{"compound": "monoclinic Hg2Zn7S3Te6", "space_group": "Cm, #8", "method": "r²SCAN", "mean nearest-neighbour (NN) distance of mercury for a coordination number of 4 [Å]": 2.728, "mean nearest-neighbour (NN) distance of zinc for a coordination number of 4 [Å]": 2.563}
{"compound": "cristobalite-like GeSe2", "space_group": "I-42d", "method": "PET-OMat-S (machine-learned potential)", "formation enthalpy [eV/atom]": -0.26, "experimental value": "GeSe2 (phase not stated): formation enthalpy -93.2 kJ/mol (single crystal, 298.15 K, mean of two discrepant calorimetric methods, uncertainty 12 kJ/mol, fluorine combustion)"}
{"compound": "orthorhombic Sb2Se3", "space_group": "Pnma, #62", "system": "2D form, 1 layer", "method": "PBE+D3(BJ)", "average nearest-neighbor distance [Å]": 2.710, "thickness between the outermost atoms [Å]": 6.187, "length of lattice vector a [Å]": 3.991, "b-axis length [Å]": 9.810}
{"compound": "ZrSnTe4", "space_group": "C2/m", "method": "rVV10", "crystallographic density Dx [g/cm^3]": 6.098, "average nearest-neighbor distance [Å]": 2.977, "length of lattice vector a [Å]": 7.150, "b-axis length [Å]": 4.113, "unit cell dimension c [Å]": 13.56, "lattice parameter β (conventional cell) [degrees]": 100.4}
{"compound": "monoclinic Hg5CdSe3S3", "space_group": "Pm, #6", "method": "GGA-PBE", "mean nearest-neighbour (NN) distance of sulfur for a coordination number of 4 [Å]": 2.606, "mean nearest-neighbour (NN) distance of selenium for a coordination number of 4 [Å]": 2.691}
{"compound": "tetragonal SnO", "method": "PBE+D3(BJ)", "atomic volume [Å³/atom]": 17.5, "experimental value": "volume 17.48 Å³/atom (diffraction)"}
{"compound": "rhombohedral PbGa4Si", "space_group": "R3m, #160", "system": "tin on the gallium site (Sn_Ga) (site 3 of 4), 25% Sn", "method": "PW91", "mean density of states in a window of roughly ±0.4 eV centred on EF [states/eV per atom]": 0.464}
{"compound": "tetragonal TiCu4P2As2", "space_group": "P4/mmm, #123", "system": "neutral arsenic antisite on the titanium site (As_Ti), 36-atom cell, from the pure elements", "method": "DFT-LDA", "remark": "doubtful: it includes the strain energy of another functional's geometry", "formation energy [eV]": 3.51}
{"compound": "cubic PdSe2", "space_group": "Pa-3, #205", "system": "arsenic on the selenium site (As_Se), 1 in 16", "method": "rVV10", "mean density of states in a window of roughly ±0.4 eV centred on EF [states/eV per atom]": 0.547}
{"compound": "monoclinic Al2CuAg", "space_group": "P2/m, #10", "system": "germanium on the aluminum site (Ge_Al) (next to 2 Ag, 6 Al and 4 Cu), under +2.4% of biaxial strain in the (001) plane (on the ordered crystal's own axes), 12.5% Ge", "method": "GGA-PBE", "length of lattice vector a [Å]": 4.741, "b-axis length [Å]": 2.969, "unit cell dimension c [Å]": 4.869, "average distance from the dopant site to its 12 nearest neighbors [Å]": 2.860, "relative change in volume per atom [%]": 0.548}
{"compound": "anti-NiAs-type NbN", "system": "(11-20) surface, 10.4 Å film", "method": "PW91", "mean density of states in a window of roughly ±0.2 eV centred on EF [states/eV per atom]": 0.413}
{"compound": "monoclinic MoP2", "space_group": "C2/m, #12", "system": "(100) surface, 11.2 Å film", "method": "DFT-LDA", "mean density of states in a window of roughly ±0.2 eV centred on EF [states/eV per atom]": 0.384}
{"compound": "trigonal Ca2NH", "space_group": "P-3m1, #164", "system": "(11-20) surface, 5.3 Å film", "method": "PBEsol+D3", "computed Eg^dir [eV]": 0.846}
{"compound": "monoclinic SnGeSi8C10", "space_group": "Pm, #6", "method": "GFN1-xTB (tight binding)", "mh* (harmonic average over directions) [m_0]": 1.200, "VRH shear modulus G [GPa]": 125.0, "Hill-averaged Young's modulus [GPa]": 309.3, "highest Γ-point phonon frequency of the simulation cell [cm-1]": 817.2, "ΔE_mix vs. R3m SnSi4C5 and R3m GeSi4C5 [meV/atom]": -6.242}
{"compound": "Ga2AlNP2", "space_group": "P3m1", "method": "GGA-PBEsol", "formation enthalpy [eV/atom]": -0.30}
{"compound": "monoclinic Ga3Al5As4Sb4", "space_group": "Pm, #6", "method": "AM05", "formation enthalpy [eV/atom]": -0.21}
{"compound": "BeNi", "space_group": "R-3m", "method": "SevenNet-0 (machine-learned potential)", "atomic volume [Å³/atom]": 8.8}
{"compound": "orthorhombic Al2MgS4", "space_group": "Pnma, #62", "method": "GGA-PBE", "remark": "doubtful: it includes the strain energy of another functional's geometry", "formation enthalpy [eV/atom]": -1.23}
{"compound": "orthorhombic Li2SiO3", "space_group": "Cmc21, #36", "system": "neutral lithium antisite on the silicon site (Li_Si), 48-atom cell", "method": "r²SCAN", "average outward displacement of the defect's nearest neighbors [Å]": 0.182, "maximum host-atom displacement [Å]": 0.567}
{"compound": "trigonal Cd3Se2Te", "space_group": "P3m1, #156", "system": "arsenic on the tellurium site (As_Te), 1 in 4", "method": "HSE", "remark": "doubtful", "net magnetic moment of the simulation cell (spin only) [μ_B]": 0.000, "largest atomic spin magnetic moment [μ_B]": 0.000}
{"compound": "trigonal Al2MgH8", "space_group": "P-3m1, #164", "system": "2D form, 3 layers", "method": "PBE+D3(BJ)", "thickness between the outermost atoms [Å]": 18.27, "average spacing between neighboring layers [Å]": 5.739}
{"compound": "Ga5AlP2NAs3", "space_group": "Pm", "method": "SCAN", "computed energy band gap [eV]": 0.00}
{"compound": "trigonal BiNbCl", "space_group": "P3m1, #156", "system": "2D form, 4 layers", "method": "GGA-PBE", "remark": "doubtful: the differences between the cells may be largely numerical noise or rounding", "mean density of states in a window of roughly ±0.2 eV centred on EF [states/eV per atom]": 0.560}
{"compound": "CoNi3Si2", "space_group": "Pmc21", "system": "Sb substituting for Si (next to 4 Co and 6 Ni), 1 in 8", "method": "rSCAN", "remark": "doubtful: it includes the strain energy of another functional's geometry", "energy of substitution [eV]": 2.13}
{"compound": "CsLuS2", "space_group": "P63/mmc", "system": "(11-20) surface, 3.9 Å film", "method": "HSE06@PBE", "electron affinity [eV]": 1.74}
{"compound": "AuIn2", "space_group": "P4/nmm", "method": "GGA-PBE", "formation enthalpy [eV/atom]": -0.07, "experimental value": "AuIn2 (Fm-3m): formation enthalpy -18 kcal/mol (298.15 K)"}
{"compound": "rhombohedral GeScSbSe4", "space_group": "R3m, #160", "system": "2D form, 1 layer", "method": "PBE+D3(BJ)", "formation enthalpy [eV/atom]": -0.42}
{"compound": "hcp Pd", "space_group": "P63/mmc", "system": "neutral H interstitial, 36-atom cell, from the pure elements", "method": "GGA-PBEsol", "formation energy [eV]": -0.32}
{"compound": "tetragonal HfCo2Si2", "space_group": "I4/mmm, #139", "system": "neutral hydrogen interstitial (H_i), 25-atom cell", "method": "DFT-LDA", "mean density of states in a window of roughly ±0.4 eV centred on EF [states/eV per atom]": 0.543}
{"compound": "tetragonal WSi2", "space_group": "I4/mmm", "method": "DFT-LDA", "mean density of states in a window of roughly ±0.2 eV centred on EF [states/eV per atom]": 0.083}
{"compound": "hexagonal MoN", "space_group": "P63/mmc, #194", "system": "neutral nitrogen self-interstitial (N_i), 32-atom cell, Mo-rich", "method": "GGA-PBE", "formation energy [eV]": 3.82}
{"compound": "monoclinic ReMoS4", "space_group": "C2/m, #12", "method": "PBE+D3(BJ)", "length of lattice vector a [Å]": 24.69, "b-axis length [Å]": 3.113, "unit cell dimension c [Å]": 5.448, "crystallographic density Dx [g/cm^3]": 6.669, "average nearest-neighbor distance [Å]": 2.386, "lattice parameter β (conventional cell) [degrees]": 102.6}